crystal & space group & system & lab value & method & remark & result \\
\hline
trigonal Hf2Sn2PtS10 & No. 164 & - & - & rVV10 & without LO-TO splitting & highest zone-center phonon 343 cm⁻¹ \\
CuAu-type copper indium sulfide & - & -1% biaxial strain in the (001) plane & unstrained CuInS2 (I-42d): volume 21.20 Å³/atom (diffraction) & PBEsol & - & volume 20.6 Å³ per atom \\
MoNi2Zn & P4/mmm & - & - & HSE06 & - & calculated band gap 0.00 eV \\
Sn3SSe5 & R3 & +3.6% shear strain between [1-100] and [11-20] & - & rVV10 & without LO-TO splitting & highest zone-center phonon 261 cm⁻¹ \\
monoclinic Nb2S5 & No. 12 & - & - & PBEsol & without LO-TO splitting & highest zone-center phonon 482 cm⁻¹ \\
cubic niobium monoxide (NbO) & No. 221 & - & - & N12 & without LO-TO splitting & highest zone-center phonon 551 cm⁻¹ \\
orthorhombic ZnRuGa & No. 47 & on the lattice of MgRuGa & - & HSE06 & without LO-TO splitting & highest zone-center phonon 293 cm⁻¹ \\
hexagonal tantalum monosulfide (TaS) & No. 194 & - & - & PBEsol & - & volume 14.9 Å³ per atom \\
TiCo2Pt & P4/mmm & - & - & WC & - & calculated band gap 0.00 eV \\
rhombohedral Ti2PtNiGe2 & No. 160 & +1% uniaxial strain along [0001] & - & PBEsol & - & energy relative to the unstrained cell 1.121 meV/atom; uniaxial stress, positive in tension 2.243 GPa \\
Ga7AlN5As3 & P3m1 & -4.5% biaxial strain in the (0001) plane, other dimensions held & - & HSEsol & - & density of states within about 0.4 eV of the Fermi level 0.052 states/eV per atom; energy relative to the unstrained cell 64.22 meV/atom; mean in-plane stress, positive in tension -17.23 GPa \\
monoclinic InAlS2 & No. 15 & - & - & HSE06 & - & calculated band gap 1.43 eV \\
trigonal KGeO6I & No. 149 & +1.2% uniaxial strain along [1-100] & - & MACE-MPA-0 (machine-learned potential) & - & volume 15.7 Å³ per atom \\
Hf2TiRuN4 & P2/m & - & - & MACE-MPA-0 (machine-learned potential) & - & lowest optical phonon at the zone centre (negative if imaginary) -99.21 cm⁻¹ \\
orthorhombic MgCd2Zn2S5 & No. 44 & -1% biaxial strain in the (001) plane & - & PET-OMat-S (machine-learned potential) & - & lowest optical phonon at the zone centre (negative if imaginary) 42.82 cm⁻¹ \\
tetragonal Ti2Ta5Nb & No. 139 & - & - & PBEsol & - & elastic constant C33 246.7 GPa; elastic constant C44 59.16 GPa; Poisson's ratio (Hill average) 0.360; longitudinal speed of sound in a polycrystal 4.401 km/s; transverse speed of sound in a polycrystal 2.056 km/s; elastic Debye temperature 266.6 K \\
tetragonal Si4CGe3 & No. 115 & - & - & r²SCAN & - & volume 18.1 Å³ per atom \\
HgCd4SeTe4 & R3m & - & - & r²SCAN+rVV10+SOC & doubtful: the gap is so narrow that the bands may be crossed or inverted & calculated band gap 0.11 eV \\
trigonal RbNaTeCl6 & No. 149 & -2.4% uniaxial strain along [1-100] & - & PET-OMat-S (machine-learned potential) & - & energy relative to the unstrained cell 0.602 meV/atom; uniaxial stress, positive in tension -0.234 GPa \\
cubic WCu3 & No. 221 & - & - & N12 & - & magnetic moment 0.00 μB per atom \\
tetragonal Co4Si & No. 87 & -1.5% uniaxial strain along [001], other dimensions held & - & BEEF-vdW & - & density of states within about 0.2 eV of the Fermi level 1.292 states/eV per atom; spin polarisation near the Fermi level -60.50 %; largest spin moment on one atom 1.218 μB \\
NiAs-type barium oxide & - & +2.4% uniaxial strain along [1-100], other dimensions held & unstrained BaO (Fm-3m): highest zone-centre phonon 146 cm⁻¹ (infrared TO mode) & PET-OMat-S (machine-learned potential) & without LO-TO splitting & highest zone-center phonon 400 cm⁻¹ \\
tetragonal CZTS (Cu2ZnSnS4) & No. 82 & -4.5% uniaxial strain along [001] & - & PET-OMat-S+D3(BJ) (machine-learned potential) & - & energy relative to the unstrained cell 5.053 meV/atom; uniaxial stress, positive in tension -1.709 GPa \\
hexagonal ZrNi2Zn3 & No. 191 & - & - & r²SCAN & - & formation energy -0.36 eV per atom \\
rhombohedral LaBiRuAlO6 & No. 146 & - & - & r²SCAN+D3(BJ) & - & calculated band gap 0.00 eV \\
Sr5CaAg4Zn2 & C2/m & at 8 GPa & - & r²SCAN & - & lattice constant a 10.31 Å; lattice constant b 7.195 Å; lattice constant c 8.206 Å; density 5.975 g/cm³; mean distance to the nearest neighbour 3.093 Å; shortest distance from Zn to its first shell of neighbours 3.136 Å \\
tetragonal Hf6ZrTiPd4 & No. 107 & - & - & HSE06 & - & calculated band gap 0.00 eV \\
InGa3PSb3 & P3m1 & - & - & PBEsol+D3(BJ) & - & density of states within about 0.2 eV of the Fermi level 0.079 states/eV per atom \\
CaLiBi & I4/mmm & on the lattice of CaMgBi & - & PBEsol & - & density of states within about 0.2 eV of the Fermi level 0.319 states/eV per atom \\
cubic Na2PbZnF6 & No. 225 & - & - & DD-r²SCANH & - & calculated smallest direct gap 7.792 eV \\
trigonal Al3As3Si3Se2S & No. 157 & - & - & PET-OMat-S+D3(BJ) (machine-learned potential) & - & bulk modulus 32 GPa \\
orthorhombic Ca2Mn4N2AsP & No. 38 & - & - & PBEsol & not the ground state & magnetic moment 0.42 μB per atom \\